crystal & symmetry & case & theory & remark & result & observed \\
\hline
GeSi$_8$C$_3$ & #8 & - & PBE & - & shortest bond length from C to its first coordination sphere 1.609 Å; maximum first-shell bond length around carbon 2.010 Å & - \\
MgCdZn2O4 & Cm & - & HSE06@PBE & - & theoretical VBM–CBM gap 2.4 eV & - \\
In$_{2}$GaAlO$_{6}$ & P-6m2 & -1% biaxial strain in the (0001) plane & MACE-MPA-0 (machine-learned potential) & - & E$_{strained}$ − E$_{unstrained}$ 2.159 meV atom⁻¹; avg. in-plane stress (+ = tension) -3.059 GPa & - \\
Ti$_5$CN$_4$ & #166 & -2% biaxial strain parallel to (11$\bar{2}$0) & GFN1-xTB (tight binding) & - & volume 9 Å³/atom & - \\
MoWC & #160 & - & r²SCAN & - & density of states within about 0.2 eV of the Fermi energy 0.458 states/eV per atom; mean magnitude of the group velocity on the Fermi surface 6.081 10⁵ m/s & - \\
In$_6$NiCo$_2$La & #59 & - & PBE & - & ΔH$_f$ -0.2 eV atom⁻¹ & - \\
Zn$_4$Cd$_3$MgO$_8$ & #6 & uniaxially strained by +2.25% along [001] & PBEsol & doubtful: the gap is so narrow that the bands may be inverted & harmonic average of the effective mass of holes over crystal directions 0.254 m_e & - \\
MoSe$_2$ & - & atomically thin sheet, -1% in-plane biaxial strain & GFN1-xTB (tight binding) & - & theoretical direct band gap 1.415 eV & - \\
Zn$_3$CuO$_4$ & #12 & -1.5% biaxial strain parallel to (001) & PET-OMat-S (machine-learned potential) & - & E$_{strained}$ − E$_{unstrained}$ 4.290 meV atom⁻¹; avg. in-plane stress (+ = tension) -4.540 GPa & - \\
PtRuW$_6$ & #123 & - & MACE-MPA-0 (machine-learned potential) & - & wavenumber of the lowest-lying optical phonon at the Brillouin zone centre (negative if imaginary) 31.29 1/cm & - \\
AlGaN2 & P4/mmm & on the lattice of ScGaN2 & PBEsol & doubtful: the gap is so narrow that the bands may be crossed or inverted & theoretical direct band gap 0.793 eV & - \\
RuSe2 & Pnnm & on the lattice of FeSe2 & PBE & - & bulk modulus B$_0$ 217 GPa & - \\
Ge$_2$Bi$_2$Te$_5$ & #8 & - & PET-MAD-S 1.6 (machine-learned potential) & without LO-TO splitting & highest optical phonon frequency at Γ 166 1/cm & - \\
PtTiZr$_2$Si$_4$ & #6 & -1% biaxial strain parallel to (001) & PET-MAD-S 1.6 (machine-learned potential) & - & E$_{strained}$ − E$_{unstrained}$ 1.879 meV atom⁻¹; avg. in-plane stress (+ = tension) -1.931 GPa & - \\
W3MoSi8 & C2/m & at 4 GPa & PBEsol & - & density of states within about 0.4 eV of the Fermi energy 0.121 states/eV per atom & - \\
LaB$_4$ & #127 & - & r²SCAN & - & volume 11 Å³/atom & volume = 11.21 Å³/atom (diffraction) \\
PtTi$_4$Si$_3$ & #6 & uniaxially strained by -1.5% along [001] & PBE & - & maximum first-shell bond length around platinum 2.800 Å; average transverse strain 0.512 % & - \\
BiTaSc$_2$N$_4$ & #187 & uniaxially strained by +3% along [1$\bar{1}$00] & PBE & - & cell parameter a 3.254 Å; unit cell dimension c 11.17 Å; density 8.858 g/cm^3; average nearest-neighbor distance 2.260 Å; shortest bond length from Ta to its first coordination sphere 2.241 Å; maximum first-shell bond length around tantalum 2.312 Å & - \\
hexagonal GdNi$_{2}$Ge & P6$_{3}$/mmc, No. 194 & - & PBE+U & - & net spin moment 1.8 μ_B/atom & - \\
NbSiC$_2$ & #156 & - & PBE & - & ΔH$_f$ 0.0 eV atom⁻¹ & - \\
W3Mo2 & I4/mmm & - & PBEsol & - & cell parameter a 3.145 Å; unit cell dimension c 15.74 Å; density 15.86 g/cm^3; average nearest-neighbor distance 2.722 Å & - \\
B4N3P & P-6m2 & - & PET-MAD-S 1.6 (machine-learned potential) & doubtful: it includes the strain energy of another functional's geometry & ΔH$_f$ -0.3 eV atom⁻¹ & - \\
ordered GeSe$_{0.25}$S$_{0.75}$ & #6 & - & GW (G0W0 from PBE) & - & theoretical direct band gap 1.505 eV & - \\
antiperovskite AlFe$_3$C & - & -0.75% biaxial strain parallel to (110) & AM05 & - & net spin moment 0.3 μ_B/atom & - \\
3R graphite (C) & - & +0.75% biaxial strain parallel to (0001) & rev-vdW-DF2 & - & cell parameter a 2.484 Å; unit cell dimension c 9.989 Å; density 2.242 g/cm^3; average nearest-neighbor distance 1.434 Å; shortest bond length from C to its first coordination sphere 1.434 Å; maximum first-shell bond length around carbon 1.434 Å & unstrained C (graphite, rhombohedral (β), R-3m): a = 2.46, c = 10.1 Å; unstrained C (pyrolytic carbon): density = 2.21 g/cm³ \\
high tridymite (SiO$_2$) & - & -3% biaxial strain parallel to (11$\bar{2}$0) & BKS (force field) & - & E$_{strained}$ − E$_{unstrained}$ 22.13 meV atom⁻¹; avg. in-plane stress (+ = tension) -6.781 GPa & - \\
MgAl2S4 & Fd-3m & +0.5% biaxial strain in the (001) plane & PBEsol & - & density 2.606 g/cm^3; average nearest-neighbor distance 2.416 Å; shortest bond length from Al to its first coordination sphere 2.420 Å; maximum first-shell bond length around aluminum 2.431 Å; (001) out-of-plane strain -0.673 % & - \\
Cd$_3$F$_2$Br$_2$Cl$_2$ & #69 & uniaxially strained by +1% along [010] & PET-OMAD-S+D3(BJ) (machine-learned potential) & - & volume 28 Å³/atom & - \\
ordered Hg$_{0.2}$Cd$_{0.8}$Te & #82 & same cell size and shape as HgZn$_4$Te$_5$ & r²SCAN & - & average nearest-neighbor distance 2.682 Å; average Cd-site bond length (4 nearest neighbors) 2.682 Å & - \\
Co$_3$Fe$_3$Mn$_2$ & #25 & - & PET-OMat-S (machine-learned potential) & - & volume 10 Å³/atom & - \\
NbHfO₄ & I4₁/amd & (100) biaxial strain, ε = -0.75% & PBE & - & volume 11 Å³/atom & - \\
Al & Im-3m & - & PBEsol & doubtful & mean magnitude of the group velocity on the Fermi surface 15.82 10⁵ m/s & - \\